{"compound": "HgZn4Te5", "space_group": "R3m", "system": "at 0.5 GPa", "method": "GGA-PBEsol", "computed smallest direct gap [eV]": 0.458}
{"compound": "Al4NiCuRh6", "space_group": "I4/mmm, tetragonal", "system": "under biaxial strain of -1.5% in the (100) plane", "method": "r²SCAN", "density of states within about 0.4 eV of the Fermi level [states/eV per atom]": 0.493, "spin polarisation near the Fermi level [%]": -25.60, "largest spin moment on one atom [μB]": 1.143, "energy relative to the unstrained cell [meV/atom]": 7.859, "mean in-plane stress, positive in tension [GPa]": -6.673}
{"compound": "Ru2YAsSi", "space_group": "I4mm, tetragonal", "method": "GGA-PBEsol", "phonon-limited resistivity at 300 K [μΩ cm]": 13.2}
{"compound": "lanthanum zirconate", "space_group": "C2/m, monoclinic", "method": "r²SCAN", "computed band gap [eV]": 4.60}
{"compound": "β-gallium oxide", "system": "under biaxial strain of -1.5% in the (001) plane", "experimental value": "unstrained Ga2O3 (C2/m): volume 10.44 Å³/atom (273 K, diffraction)", "method": "GFN1-xTB (tight binding)", "volume [Å³/atom]": 10.9}
{"compound": "GaKGeSeS3", "space_group": "P1, triclinic", "method": "PET-OMat-S+D3(BJ) (machine-learned potential)", "lowest optical phonon at the zone centre (negative if imaginary) [cm⁻¹]": 49.08}
{"compound": "CdTlFBr2", "space_group": "P2_1/m, monoclinic", "system": "under biaxial strain of +1% in the (001) plane", "method": "HSE06+BSE", "refractive index at 589 nm with excitons": 2.256}
{"compound": "Cd4BeS2Se3", "space_group": "R3m, rhombohedral", "method": "HSE06", "computed band gap [eV]": 1.68}
{"compound": "PtIn4", "space_group": "Pm-3m", "method": "rev-vdW-DF2", "density of states within about 0.2 eV of the Fermi level [states/eV per atom]": 0.608}
{"compound": "Cu3Ag5", "space_group": "P4/mmm, tetragonal", "system": "+1.5% strain applied along the [110] axis", "method": "r²SCAN+D4", "density of states within about 0.2 eV of the Fermi level [states/eV per atom]": 0.267, "energy relative to the unstrained cell [meV/atom]": 0.661, "uniaxial stress, positive in tension [GPa]": 1.123}
{"compound": "Al6PAs2Sb3", "space_group": "P3m1, trigonal", "system": "under biaxial strain of -1.5% in the (0001) plane", "method": "r²SCAN", "energy relative to the unstrained cell [meV/atom]": 5.463, "mean in-plane stress, positive in tension [GPa]": -2.321}
{"compound": "LiNaCs2Se2", "space_group": "P-4m2, tetragonal", "method": "HISS", "computed band gap [eV]": 3.57}
{"compound": "Ga4SrBa", "space_group": "P6/mmm, hexagonal", "method": "WC", "volume [Å³/atom]": 26.5}
{"compound": "HfRu2In", "space_group": "Immm", "method": "r²SCAN+SOC", "volume [Å³/atom]": 16.5}
{"compound": "AgAu2PS4", "space_group": "I-42m", "method": "GGA-PBEsol", "volume [Å³/atom]": 20.6}
{"compound": "CuKCl2", "space_group": "I-42d, tetragonal", "system": "+1.5% biaxial (001) strain at constant perpendicular cell length", "method": "HSE06", "computed smallest direct gap [eV]": 2.944}